In the lab, ZnCu (Pm-3m) shows a = 2.94 Å (β-brass, CsCl type, 298 K). At the PBE0 level, beta′-ZnCu shows a cell parameter a of 2.959 Å.
Experiment gives Cr2Ca3Si3O12 (Ia-3d) a = 11.999 Å (garnet, 299 K, X-ray diffraction). At the revPBE+D3 level, Cr2Ca3Si3O12 garnet shows a cell parameter a of 12.025 Å.
In the lab, CuBr (F-43m) shows a = 5.69 Å (γ, 298 K). At the optB88-vdW level, γ-copper(I) bromide in F-43m shows a cell parameter a of 5.709 Å.
In the lab, Mn2B (I4/mcm) shows a = 5.148, c = 4.208 Å (CuAl2 type, X-ray diffraction). According to vdW-DF3-opt2, tetragonal dimanganese boride in I4/mcm has a cell parameter a of 5.036 Å and a unit-cell edge length c of 4.104 Å.
When TeI4 (I41/amd) is measured, a = 16.12, c = 11.2 Å (tetragonal, X-ray diffraction). At the PBEsol level, epsilon-tellurium tetraiodide shows a cell parameter a of 16.796 Å and a unit-cell edge length c of 11.663 Å.
Experimentally, Tl3PS4 (Pnma) has a = 8.733, b = 10.849, c = 8.959 Å (diffraction, on the paper's own axes). According to AM05, Tl3PS4 (thallium tetrathiophosphate) in Pnma has a cell parameter a of 8.972 Å, a lattice constant b of 10.849 Å and a unit-cell edge length c of 9.093 Å.
According to rVV10, Rb4GeP4S12 in C2/c has a cell parameter a of 12.138 Å, a lattice constant b of 7.992 Å, a unit-cell edge length c of 23.650 Å and a beta of 99.53 deg.
When Fe2Sc (P63/mmc) is measured, a = 4.974, c = 8.135 Å (300 K, powder XRD). At the PBE+D3 level, C14 Fe2Sc in P63/mmc shows a cell parameter a of 4.848 Å and a unit-cell edge length c of 7.957 Å.
As measured, MnMoO4 (C2/m) has a = 10.469, b = 9.516, c = 7.143 Å (single crystal, single-crystal X-ray diffraction, on the paper's own axes). At the r2SCAN+U level, alpha-manganese molybdate in C2/m shows a cell parameter a of 10.531 Å, a lattice constant b of 9.528 Å, a unit-cell edge length c of 7.174 Å and a beta of 106.48 deg.
Experimentally, Mo3Zn2O8 (P63mc) has a = 5.773, c = 9.912 Å (18 K, diffraction). According to r2SCAN+rVV10, Mo3Zn2O8 in P63mc has a cell parameter a of 5.749 Å and a unit-cell edge length c of 9.878 Å.
In the lab, Bi12GeO20 (I23) shows a = 10.14 Å (single crystal). At the revPBE+D3 level, sillenite Bi12GeO20 shows a cell parameter a of 10.155 Å.
At the LDA level, wolframite-type magnesium molybdate in P2/c shows a cell parameter a of 4.639 Å, a lattice constant b of 5.616 Å, a unit-cell edge length c of 4.836 Å and a beta of 89.96 deg.